Computed values

We ran DFT-LDA on Li2TaNbO6 [R-3] and found that its volume is 10.3 A^3/atom.
We ran PBE+D3(BJ) on WTiS2Se2 [P3m1] and found that its volume is 19.1 A^3/atom.
When Ti3MoSi4 [Pmmm] is calculated with DFT-LDA, the formation energy per atom is -0.48 eV per atom.
We ran PET-OMat-S (machine-learned potential) on W3TaGeSi7 [Cm] and found that its formation energy per atom is -0.30 eV per atom.
When NaSrNiF6 [P-31c] is calculated with PBE+U, the formation energy per atom is -2.97 eV per atom.
We ran DFT (PBE) on NaCuH2O2 [P-4m2] and found that its volume is 10.3 A^3/atom.
When Zr3Ti3In2C2 [P-4m2] (+2.25% biaxial strain in the (001) plane, other dimensions held) is calculated with DFT (PBEsol), the calculated electronic band gap is 0.00 eV.
When Zn2Sn3O8 [C2/m] (at 3 GPa) is calculated with PBE+D3(BJ) (remark: doubtful), the hole conductivity effective mass (directional harmonic mean) is 6.144 m0.
When a two-dimensional crystal of moly disulfide (-0.5% uniaxial strain along a shortest lattice vector) is calculated with DFT (PBE), the E_vac − E_CBM is 4.21 eV.
We ran DFT (r2SCAN) on SrLa2Ni2O7 [I4/mmm] and found that its net spin moment is 0.17 Bohr magnetons per atom.
When ordered In1.5Ga0.5O3 [R32] (+2.25% biaxial strain in the (10-10) plane, other dimensions held) is calculated with PET-OMat-S (machine-learned potential), the energy relative to the unstrained structure is 12.84 meV/atom and the direction-averaged in-plane stress σip (positive for tension) is 6.965 GPa.
When a two-dimensional crystal of gallium mononitride is calculated with DFT-LDA, the E_vac − E_CBM is 3.14 eV.
We ran PBE+D3(BJ) on TaMo3S6Se2 [Pm] and found that its length of lattice vector a is 5.580 angstrom, its cell length b is 3.222 angstrom, its cell length c is 12.15 angstrom, its ρ is 6.225 g/cm3, its mean nearest-neighbor separation is 2.432 angstrom and its conventional unit-cell parameter β is 90.09 °.
When gallium monotelluride [P6_3mc] is calculated with MS2, the calculated electronic band gap is 0.28 eV. Experimentally, GaTe (C2/m) has a band gap of 1.67 eV (optical absorption and photoluminescence).
We ran DFT-LDA on Ga3Al3AsP5 [P1] (at 1.5 GPa) and found that its effective mass of electrons is 0.40 m0.
We ran DFT-LDA on Co3Pd3Sn2 [R3m] and found that its net spin moment is 0.45 Bohr magnetons per atom.
When MoSeTe [P-6m2] is calculated with DFT-LDA, the elastic stiffness c13 is 14.89 GPa, the elastic stiffness c33 is 56.75 GPa, the elastic stiffness c44 is 23.71 GPa and the VRH Poisson's ratio is 0.196.
When HgMg2SeTe2 [Imm2] is calculated with DFT (PBEsol), the hole conductivity effective mass (directional harmonic mean) is 0.262 m0.
We ran vdW-DF-C09 on In4Te2SeS [P3m1] (+1.5% biaxial strain in the (0001) plane) and found that its volume is 32.1 A^3/atom.
When ordered Sn0.5Ge0.5O2 [P2/c] (-1% biaxial strain in the (001) plane) is calculated with rigid-ion Morse (force field), the energy relative to the unstrained structure is 2.968 meV/atom and the direction-averaged in-plane stress σip (positive for tension) is -4.597 GPa.
We ran PET-MAD-S 1.6 (machine-learned potential) on SnGe2O6 [C2/c] (+1% biaxial strain in the (001) plane, other dimensions held) and found that its energy relative to the unstrained structure is 1.603 meV/atom and its direction-averaged in-plane stress σip (positive for tension) is 1.856 GPa.
When WTaO4 [P-42_1m] is calculated with PET-OMat-S (machine-learned potential) (remark: doubtful: it relaxed to a cell whose proportions differ from the given one's by over 8%), the elastic stiffness c44 is 62.65 GPa, the VRH Poisson's ratio is 0.332, the longitudinal wave speed cL in a polycrystal is 5.716 km/s, the transverse elastic wave velocity in the polycrystal is 2.867 km/s and the θD^el is 411.8 K.
We ran DFT (PBEsol) on Nb2VN3 [Immm] (at 3 GPa) and found that its length of lattice vector a is 3.019 angstrom, its cell length b is 4.295 angstrom, its cell length c is 9.073 angstrom, its ρ is 7.868 g/cm3 and its mean nearest-neighbor separation is 2.109 angstrom.
When PtRu2GaAl2 [Cmmm] (at 10 GPa) is calculated with DFT (r2SCAN), the electronic DOS g(EF) is 0.193 states/eV per atom.